* AlTe [P6₃/mmc]: HSE06+D3 calculated minimum direct band gap 2.60 eV, calculated fundamental gap including spin–orbit effects 1.03 eV, calculated density 4.35 g/cm3, E_hull (compound itself excluded from the hull) 16 meV per atom
* InTaO₃ [C2/m]: a calculation of effective masses (r²SCAN on HSE06's structure, without spin-orbit coupling) conduction-band density of states effective mass 1.01 m_e, DOS effective mass md* for holes 4.41 m_e, direction-averaged hole mass 2.20 m_e, smallest splitting between the lowest and next conduction bands near the conduction band minimum 0.47 eV, effective electron mass mn* in the direction of lowest mass 0.51 m_e, m*e along the heaviest axis 0.82 m_e
* In₂GeSe [I4̄2d]: r²SCAN+rVV10 formation energy -0.31 eV/atom
* MnCo₅Al₂ [P4/mmm]: r2SCAN mean atomic volume 11.4 Å³/atom
* Ca2NiO3Cl [P4/nmm]: r²SCAN+U+rVV10 compression modulus 71 GPa
* spinel CuRh₂S₄ [Fd3̄m]: r2SCAN mean atomic volume 16.8 Å³/atom; vs lab value: volume = 16.76 Å³/atom (diffraction)
* CuScSnS₃ [Cmc2₁]: r2SCAN net magnetic moment μ 0.00 μB/atom
* Ti₅VC₄ [C2/m], point defect Sᵢ: r2SCAN E_bind (single S interstitial) 2.44 eV, partial atomic volume of a single added S atom 14.3 Å3, S-induced change in net cell magnetic moment (one atom added) 0.00 μ_B
* Cu5Sc5O13 [P1]: r2SCAN formation energy -2.37 eV/atom
* Ti₃Zn₂Ga [Cmmm]: r2SCAN formation energy -0.37 eV/atom
* Zn₁₂Ge₅SiO₂₄ (101̄) [P1]: r2SCAN surface formation energy 1.11 J m⁻²
* PdTi15S32 [R3m]: r2SCAN net magnetic moment μ 0.00 μB/atom
* orthorhombic Bi₂SiO₅ [Cmc2₁]: HSE06 calculated minimum direct band gap 4.02 eV, calculated fundamental gap including spin–orbit effects 3.69 eV
* mullite-type Al₅O₆(BO₃): G0W0 from r²SCAN calculated Eg^G₀W₀ 8.33 eV
* Mg5Hf3 [P-6m2]: r²SCAN+rVV10 shear modulus of elasticity 36 GPa, tensile modulus 91 GPa
* Hg₃SeS₂ [Cc]: HSE06 calculated minimum direct band gap 0.17 eV, calculated fundamental gap including spin–orbit effects 0.14 eV
* Ba₁₅Cu₈VO₂₄ [C2]: r²SCAN+U maximum atomic magnetic moment μ_max 0.71 μ_B, saturation magnetic polarisation Js 0.01 T
* MgAg₃Au₂ [R32]: r2SCAN compression modulus 109 GPa
* Gd₁₅AcBi₁₆O₄₈ [R3]: HSE06 calculated fundamental gap including spin–orbit effects 3.62 eV
* Ba₃In₂O₅Cl₂ (001) [I4/mmm]: band alignment in G0W0 (on r²SCAN's bands) IP (G0W0) 6.71 eV, electron affinity χ at the G_0W_0 level 3.20 eV, G0W0 valence band offset (hole barrier) from CdTe at the most stable surface 0.42 eV, lower of the electron and hole barriers from CdTe (G0W0) 0.42 eV, E_CBM − E_CBM(CdTe) for the most stable facet in G₀W₀ 1.29 eV
* Ba₂Ga [Pnma]: vdW-DF3-opt2 interlayer slip barrier per unit area 2.04 meV Å⁻², interlayer slip barrier (harder-to-shear interface if there are two) 2.04 meV Å⁻²
* brownmillerite Ca₂FeAlO₅: r²SCAN+U maximum atomic magnetic moment μ_max 3.88 μ_B, saturation magnetic polarisation Js 0.00 T, E(lowest non-FM order) − E(FM) -222 meV per magnetic atom
* SnS [Pnma]: HSE06+D3 formation energy -0.54 eV/atom; vs lab value: formation enthalpy = -100 kJ/mol (298 K)
* SrRhPb [C2/m]: r2SCAN shear modulus of elasticity 23 GPa, tensile modulus 58 GPa